Calculated properties

In experiments on unstrained MnO (phase not stated), the ordered moment is 4.58 μB (for Mn, type-II antiferromagnetic phase). Calculations on manganese monoxide (R3m, no. 160) (on the lattice of CoO) with DFT (LDA) yield an electronic DOS in a window of about ±0.4 eV centered on the Fermi energy of 0.555 states/eV per atom and a maximum local spin moment of 3.413 Bohr magnetons.

Calculations on VReSb4 (Cm, no. 8) with TM yield a volume of 20.1 Å3/atom.

Calculations on ScAl2N3 (P-6m2, no. 187) (-0.75% uniaxial strain along [1-100]) with DFT-PBEsol yield a volume of 11.0 Å3/atom.

With DFT-HSE06, we obtain for CdHgZn2S4 (Cm, no. 8) (+0.75% uniaxial strain along [010]) a theoretical band-gap energy of 2.05 eV.

With DFT-PBEsol, we obtain for Ti4AuAg (Cmmm, no. 65) an electronic DOS in a window of about ±0.2 eV centered on the Fermi energy of 0.639 states/eV per atom, an isotropic shear modulus μ (Hill approximation) of 50.33 GPa, an E_VRH of 134.6 GPa, a Poisson's ratio (Voigt–Reuss–Hill average) of 0.338, a polycrystalline longitudinal sound velocity of 4.973 km s⁻¹ and a polycrystalline transverse sound velocity of 2.463 km s⁻¹.

Calculations on ZrPd2Au (I4/mmm, no. 139) (at 5 GPa) with DFT-PBEsol yield a lowest zone-center optical phonon frequency (negative if imaginary) of 131.8 cm-1.

With r2SCAN+D4, we obtain for MgCdSeS (Cc, no. 9) a low-frequency dielectric constant of 7.8.

With GFN1-xTB (tight binding), we obtain for Ga2AlP2As (P3m1) (+2.4% biaxial strain in the (0001) plane) a strain energy E_s of 10.71 meV/atom and an average in-plane stress (σ_xx + σ_yy)/2 (tensile > 0) of 3.126 GPa.

With DFT (LDA), we obtain for Ca4SeS2Te (Pmmm) (remark: doubtful: it includes the strain energy of another functional's geometry) a formation energy of -2.04 eV/atom.

Calculations on Sn3SSe2 (C2/m, no. 12) with DFT-PBEsol yield a volume of 25.4 Å3/atom.

Calculations on Ag4CuAu3Sb4 (I-42m, no. 121) with DFT-r2SCAN yield an electronic DOS in a window of about ±0.4 eV centered on the Fermi energy of 0.306 states/eV per atom, an ω_max(Γ) of the simulation cell of 155.1 cm-1 and a formation energy referenced to the P4/nmm phases of AgCuSb and AgAuSb of 4.412 meV/atom.

Calculations on TiPtGe (P-6m2, no. 187) with DFT-PBEsol (remark: doubtful) yield a mean magnitude of the group velocity on the Fermi surface of 2.625 10⁵ m/s.

Calculations on PbBiO2Cl (Cmcm, no. 63) with DFT-PBEsol yield a formation energy of -1.32 eV/atom.

With DFT-PBEsol, we obtain for B20 PtAl an electronic DOS in a window of about ±0.2 eV centered on the Fermi energy of 0.202 states/eV per atom.

Calculations on GeHfN2O (Cm) with DFT-PBEsol yield an electron effective mass of 0.44 m0.

Calculations on Cd2Be4S5Se (R3m, no. 160) with PET-OMAD-S (machine-learned potential) yield a bulk elastic modulus of 74 GPa.

Calculations on K3NbO4 (I4/mmm, no. 139) with DFT-r2SCAN yield a volume of 16.1 Å3/atom.

In the lab, YNi (Pnma) shows a volume of 20.34 Å³/atom (diffraction). Calculations on YNi (Cmcm, no. 63) with DFT-r2SCAN yield a volume of 20.1 Å3/atom.

Calculations on NiTaO4 (F222, no. 22) (on the lattice of FeTaO4) with AM05 yield a magnetic moment per atom of 0.00 μB per atom.

With DFT (LDA), we obtain for MnPt5 (Cmmm, no. 65) a magnetic moment per atom of 0.74 μB per atom.

Calculations on MgLi2SnTe4 (I-4, no. 82) (at 1 GPa) with DFT-HSE06 yield a unit-cell parameter a of 6.392 Å, a unit-cell parameter c of 12.41 Å, a theoretical density of 4.369 g/cm3, a mean nearest-neighbour distance of 2.719 Å, a shortest Li–neighbor distance in the first coordination shell of 2.696 Å and a d_max from Li to its first coordination shell of 2.756 Å.

With DFT-HSE06, we obtain for CaIn2PbIBr5 (P1, no. 1) (remark: doubtful) an electron effective mass of 0.83 m0.

With BLYP, we obtain for Zr2CSb (P63/mmc, no. 194) a volume of 19.0 Å3/atom.

Calculations on Zr4Cd (I4/mmm, no. 139) with DFT-HSE06 yield a theoretical band-gap energy of 0.00 eV.

Calculations on Hf2TiN2 (R-3m, no. 166) (+3.38% shear strain between [0001] and [1-100]) with DFT-PBEsol (remark: without LO-TO splitting) yield a maximum zone-center phonon frequency (no LO-TO splitting) of 522 cm-1.

With DFT-PBEsol, we obtain for ordered GaAs0.5Sb0.5 (P3m1, no. 156) (+1.2% uniaxial strain along [11-20]) a lowest zone-center optical phonon frequency (negative if imaginary) of 36.22 cm-1.

With PBE0, we obtain for Sr3VPO8 (R3m, no. 160) (at 2.5 GPa) a theoretical band-gap energy of 6.47 eV.

With DFT-PBEsol, we obtain for ordered Ge0.4375Si0.5625 (P3m1, no. 156) a volume of 21.1 Å3/atom.

Calculations on Cs2La2ZnCdTe6 (Amm2) with r2SCAN+SOC yield a volume of 40.4 Å3/atom.

Calculations on SrZn2F6 (C2/m, no. 12) with r2SCAN+D3(BJ)-ATM yield an average electronic part of the relative permittivity of 2.150 and a polarization-averaged long-wavelength refractive index of 1.466.

Experimentally, Sb2O3 (Fd-3m) has a volume of 17.34 Å³/atom (diffraction). Calculations on diantimony trioxide (P31c, no. 159) with PET-OMat-S+D3(BJ) (machine-learned potential) yield a volume of 14.7 Å3/atom.

Experimentally, V3Pd (Pm-3n) has a volume of 13.96 Å³/atom (diffraction). Calculations on V3Pd (Cmmm, no. 65) with SevenNet-l3i5 (machine-learned potential) yield a volume of 13.9 Å3/atom.